crystal; space group; case; observed; functional; remark; result
Rb3AuSi4; Pmmn; -; -; r2SCAN+rVV10; -; volume 31.1 Å3/atom
pyrophyllite (AlHO6Si2); P-1, No. 2; -; -; DD-r2SCANH; -; theoretical energy gap 10.22 eV
PtBe2; Cmcm; -; -; r2SCAN; -; "ρ_calc 11.17 g/cm^3; energy above the convex hull of competing phases 70 meV/atom; cohesive energy of the solid 5.01 eV atom⁻¹; N(EF) 0.24 per eV per atom"
CuIn2Mg2Pt; Fdd2, No. 43; -; -; PBE; -; volume 19.5 Å3/atom
Ba2MnRuO6; R-3m; -; -; r2SCAN; -; formation energy -2.32 eV atom⁻¹
Br2CsCu; Cmcm, No. 63; -; -; r2SCAN; -; "ρ_calc 4.74 g/cm^3; energy above the convex hull of competing phases 42 meV/atom; cohesive energy of the solid 2.99 eV atom⁻¹"
CsHgOBr; Cmcm; -; -; r2SCAN+rVV10; -; volume 28.7 Å3/atom
InNTi2; P63/mmc, No. 194; -; density 6.54 g/cm³ (hexagonal, X-ray density); r2SCAN; -; "ρ_calc 6.52 g/cm^3; energy above the convex hull of competing phases -60 meV/atom; cohesive energy of the solid 5.35 eV atom⁻¹; N(EF) 0.56 per eV per atom"
SrAg2O4; Cmmm; -; -; r2SCAN; -; volume 15.6 Å3/atom
magnesium ferrite; R3m, No. 160; -; -; r2SCAN+U; -; theoretical smallest valence-to-conduction band separation at the same k-point 2.24 eV
Fe2HO4Rb; Ama2, No. 40; -; -; PBE; -; net spin moment 0.00 μB/atom
antiperovskite BiCa3N; -; -; -; HSE06; -; formation energy -1.08 eV atom⁻¹
cubic BaFeO3; Pm-3m; -; BaFeO3 (R3m): volume 13.08 Å³/atom (293 K, diffraction); r2SCAN+U+rVV10; -; volume 12.3 Å3/atom
FeScBr; P4/nmm; -; -; r2SCAN+rVV10; the magnetic order is undecided; net spin moment 0.00 μB/atom
AgCdLaSb2; P3m1, No. 156; -; -; r2SCAN+rVV10; -; theoretical energy gap 0.45 eV
Mn4Pt; C2/m; -; -; r2SCAN; -; compression modulus 108 GPa
CoNi; P63/mmc; -; CoNi (Fm-3m): saturation moment per atom 1.2 μB (extrapolated to 0 K and infinite field, magnetic induction); PBE; -; net spin moment 1.17 μB/atom
Rb2KMoF6; Fm-3m; gap: HSE06, wavelength: 589, thickness: 500; -; r2SCAN with independent particles and HSE06's gap; -; ε∞ (IPA) 2.17
chalcopyrite CuBSe2; I-42d; -; -; r2SCANh; -; net spin moment 0.00 μB/atom
CuRhSe4; P21/c, No. 14; -; -; r2SCAN; -; "ρ_calc 7.09 g/cm^3; cohesive energy of the solid 3.58 eV atom⁻¹; N(EF) 0.31 per eV per atom"
AlNaO4V; Cmc21, No. 36; -; -; the learned potential PET-OMATPES, at its own relaxed structure and not DFT's; -; "volume V from ML-potential-only geometry optimization 9.46 Å3/atom; energy of formation from structural optimisation using only a machine-learning force field -2.687 eV atom⁻¹; ΔE_hull from MLFF-only structural relaxation 78 meV/atom"
MnMoSn4; I422, No. 97; -; -; r2SCAN; -; volume 20.8 Å3/atom
AsCr2; P4/nmm, No. 129; -; -; PBE; -; formation energy -0.05 eV atom⁻¹
Br7Cs; R-3m, No. 166; -; -; HSEsol; -; theoretical energy gap 2.27 eV
LiCaCl3; R3c; -; -; r2SCAN0; -; "theoretical smallest valence-to-conduction band separation at the same k-point 8.35 eV; ρ_calc 2.20 g/cm^3; energy above the convex hull of competing phases 16 meV/atom"
B4Ge3O8Te4; P1, No. 1; -; -; PBE; -; "ρ_calc 2.75 g/cm^3; energy above the convex hull of competing phases 32 meV/atom; cohesive energy of the solid 5.21 eV atom⁻¹"
Li2O6SbTa; R3, No. 146; -; -; r2SCAN; -; high-frequency dielectric constant ε∞ (r2SCAN) 4.22
Ba2SrY4O9; R3c; -; -; r2SCAN; -; formation energy -3.50 eV atom⁻¹
aluminum tantalate; P2/c, No. 13; -; -; r2SCAN; -; formation energy -3.20 eV atom⁻¹
V5W2Os; Amm2; -; -; r2SCAN; -; volume 14.2 Å3/atom
F6FeLiRb2; P4/mmm, No. 123; transition: Néel; -; r2SCAN+U fit to orders; -; "Weiss constant from a fit to ordered spin states -395 K; width of the magnon spectrum from mapping the energies of magnetic orders onto a spin model 39 meV; spin-wave velocity (total-energy mapping) 16.6 km s⁻¹"
SiF4; I-43m; -; volume 15.83 Å³/atom (diffraction); r2SCAN+D4; -; volume 14.7 Å3/atom